Simulation summary

monoclinic BiMnO3 (C2/c)
functional: DFT-PBEsol
remark: the same as without the splitting, since it is a metal in PBEsol
NAC-corrected ω_max at Γ: 527 cm^-1

CsCl-type TlBr (Pm-3m)
functional: optB86b-vdW
c33: 42.4 GPa
c44: 10.4 GPa
c66: 10.4 GPa
lab value: C44 7.5 GPa (CsCl type)

cubic F3KZn, r²SCAN-relaxed geometry
functional: r2SCAN with independent particles and r2SCAN's gap, at 589 nm
optical index n: 1.53
double refraction: 0.000
lab value: refractive index 1.53 (at 589 nm)

cristobalite-type BO4P (I-4)
functional: revPBE+D3
static dielectric constant κ: 5.0

rock-salt CNb
functional: BLYP
c33: 578 GPa
c44: 162 GPa
c66: 162 GPa
lab value: C44 150 GPa (rock salt, single crystal)

A15 Mo3Al (Pm-3n)
functional: rVV10
formation enthalpy: -0.22 eV per atom

NdScO3 (Pnma)
functional: HSEsol
G (polycrystalline average): 93.2 GPa
E_iso: 239 GPa
Poisson's ratio (polycrystalline average): 0.284
c11: 306 GPa
c12: 123 GPa
c13: 140 GPa

C15 ErPt2
functional: vdW-DF3-opt2
lattice constant a: 7.599 Å
lab value: a = 7.575 Å (diffraction)